Computed values

Ta5Sn in Cmmm by r²SCAN+D3(BJ) -> cell volume per atom 18.2 Å³/atom
AuLaO3 in R-3c by HSE06 (remark: without LO-TO splitting) -> ω_max(Γ) 539 cm⁻¹
MgSiO3 post-perovskite in Cmcm by PBE0-1/3 -> calculated bandgap 8.68 eV; vs expt.: MgSiO3 (enstatite, Pbca): band gap = 8.8 eV (300 K, normal-incidence specular reflectance)
Se5TaV in P-1 by TASK -> electronic density of states near the Fermi level (within about 0.4 eV) 0.477 states/eV per atom
Nb2PtZr in P4_2/mmc by r2SCAN -> electronic density of states near the Fermi level (within about 0.2 eV) 0.657 states/eV per atom
LiNa2P in P6_3/mmc by PBEsol -> elastic-constant Debye temperature T_D 437.4 K
Re5V3 in P4/mmm by PBEsol -> bulk modulus B 326 GPa
MgN2Zr in R-3m, at 5 GPa by PET-OMat-S (machine-learned potential) -> direction-averaged lattice contribution to the thermal conductivity at 300 K 18.39 W/m·K, κ_L (⊥ c, 300 K) 20.44 W/m·K, lattice thermal conductivity parallel to c (300 K) 14.28 W/m·K, directionally averaged lattice thermal conductivity at 300 K without isotope scattering 19.12 W/m·K
CuRb5Sb2 in R-3m by PET-OMat-S+D3(BJ) (machine-learned potential) -> Voigt–Reuss–Hill shear modulus 6.74 GPa, Young's modulus (Voigt–Reuss–Hill average) 17.62 GPa, C11 30.04 GPa, C12 12.95 GPa, C13 3.55 GPa, C33 37.25 GPa
Rb2TiCl6 in P-3m1 by r2SCAN -> density 2.900 g/cc, average distance from each atom to its closest neighbor 2.605 Å, a 6.979 Å, c-axis length 5.858 Å, average Rb-site bond length (12 nearest neighbors) 3.548 Å; vs expt.: Rb2TiCl6 (Fm-3m): density = 2.92 g/cm³ (298 K)
kotulskite (PdTe) in P63/mmc, -2.25% uniaxial strain along [0001] by HISS -> cell volume per atom 21.0 Å³/atom; vs expt.: unstrained PdTe (P63/mmc): volume = 21.17 Å³/atom (diffraction)
AgMo3 in Pm-3n by PBEsol -> formation energy from the elements 0.36 eV/atom
Al2As3In3Sb2 in R3m, uniaxial strain ε = +2% along [1-100] by r2SCAN -> wavenumber of the lowest-lying optical phonon at the Brillouin zone centre (negative if imaginary) 30.38 cm⁻¹
Au9NiPt2 in C2/m, (001)-plane biaxial strain: +1.5% by r2SCAN -> a 5.032 Å, b 8.712 Å, c-axis length 9.317 Å, density 18.36 g/cc, average distance from each atom to its closest neighbor 2.793 Å, shortest Ni nearest-neighbour distance 2.748 Å
Al3AsBP3 in Pmm2 by HSE03+SOC -> calculated bandgap 1.08 eV
wolframite-type NbO4Sc, (001)-plane biaxial strain: +2% by HSE06+BSE -> exciton binding energy (lowest direct state) 0.642 eV, lowest optically allowed excitonic transition energy 4.590 eV, refractive index at 589 nm including excitonic effects 2.343
TiVSi2 in P2/m by WC -> electronic density of states near the Fermi level (within about 0.2 eV) 0.727 states/eV per atom, avg. Fermi velocity v_F 3.372 10⁵ m/s
Ba2S4Si in Ama2 by r2SCAN (remark: without LO-TO splitting) -> ω_max(Γ) 523 cm⁻¹
AgInS4Zn2 in I-42m by r2SCAN (remark: doubtful) -> direction-averaged lattice contribution to the thermal conductivity at 300 K 3.963 W/m·K, κ_L (⊥ c, 300 K) 4.021 W/m·K, directionally averaged lattice thermal conductivity at 300 K without isotope scattering 4.014 W/m·K
C4Si3Ti in P3m1, at 2.5 GPa by mBEEF -> cell volume per atom 10.8 Å³/atom
SrPdO3 in P6322 by LDA -> cell volume per atom 14.5 Å³/atom
Ga2Al3P5 in R3m, at 4 GPa by MACE-MPA-0 (machine-learned potential) -> cell volume per atom 19.9 Å³/atom
AuGe2Zr in P4/mmm by optB88-vdW -> electronic density of states near the Fermi level (within about 0.2 eV) 0.420 states/eV per atom
MoSi2-type Au2Al in I4/mmm by OFR2 -> cell volume per atom 16.2 Å³/atom